DFT results

DFT-r2SCAN predicts that MgZn2O3 (Imm2) has a volumetric mass density of 4.76 g/cm^3, an energy relative to competing phases of 47 meV atom⁻¹ and an atomization energy per atom of 4.23 eV per atom.
GW (G₀W₀@r2SCAN) predicts that wurtzite aluminium nitride (start: r²SCAN) has a calculated bandgap of 6.4 eV. As measured, AlN (P63mc) has a band gap of 6.2 eV (2H, direct).
DFT-r2SCAN gives ordered Ga0.5Al0.5N (P3m1) an average volume per atom of 11 Å³ per atom.
DFT-r2SCAN predicts that Mg3ZnO4 (Pm-3m) has a mh* along the heaviest direction of 0.92 m_0, a hole density-of-states effective mass of 6.54 m_0, an energy separation between the highest and second-highest valence bands at the VBM k-point of 1.85 eV and a minimum VB1–VB2 splitting over states near the VBM of 0.00 eV.
r2SCAN+rVV10 gives RbNa2Bi (Fm-3m) an average volume per atom of 31 Å³ per atom.
r2SCAN+rVV10 predicts that zinc-blende InAs (F-43m) has a calculated bandgap of 0.1 eV. Experimentally, InAs (F-43m) has a band gap of 0.35 eV (cubic, 293 K).
DFT-r2SCAN gives wurtzite zinc monoselenide (P6_3mc) a total magnetic moment per atom of 0.0 μB/atom.
GW (G₀W₀@r2SCAN) gives Zn3BeTe4 (P-43m) (start: r²SCAN) a calculated bandgap of 3.0 eV.
DFT-r2SCAN gives tetragonal germanium oxide a calculated minimum direct band gap of 2.51 eV. When it is measured, the band gap is 4.68 eV (rutile, 10 K, optical absorption).
DFT-r2SCAN predicts that cubic perovskite SrNbO3 (Pm-3m) has a spin polarization P of the electric current (P < 0 for minority spin) of 0.0 %.
scqubits gives elemental lead (Fm-3m) (resistance: 4, gap: 1.58) a limiting temperature of the qubit of 1.08 K and a common logarithm of the relaxation time in μs that quasiparticles allow at 0.5 K of 10.8.
r2SCAN+rVV10 gives zinc-blende InSb (F-43m) an E_form of -0.2 eV per atom. Measurements on InSb (F-43m) find a formation enthalpy of -30.5 kJ/mol (zincblende, 300 K).
PBE with spin-orbit coupling, by independent particles and with the shift to r2SCAN's gap predicts that ordered GaAs0.75P0.25 (P-43m) (gap: own, wavelength: 589, thickness: 500) has a high-frequency dielectric constant in the independent-particle approximation with spin-orbit coupling of 11.64.
r2SCAN+U predicts that rock-salt europous oxide (U: 6.5) has a volume (r²SCAN+U) of 17.04 Å³ per atom, a nearest-neighbor exchange coupling J1 (r2SCAN+U, positive = ferromagnetic) of 2.4 meV, a r2SCAN+U sum of exchange constants over all neighbours of a spin of 30.5 meV and a r²SCAN+U Curie-Weiss temperature ΘCW of 152 K. In experiments on it, the volume is 17.01 Å³/atom (diffraction) and the Curie-Weiss temperature is 76 K.
r2SCAN+rVV10 predicts that POCl2F (P2_1/c) has a total magnetic moment per atom of 0.0 μB/atom.
r2SCAN+rVV10 predicts that silicon(IV) fluoride (I-43m) has a total magnetic moment per atom of 0.0 μB/atom.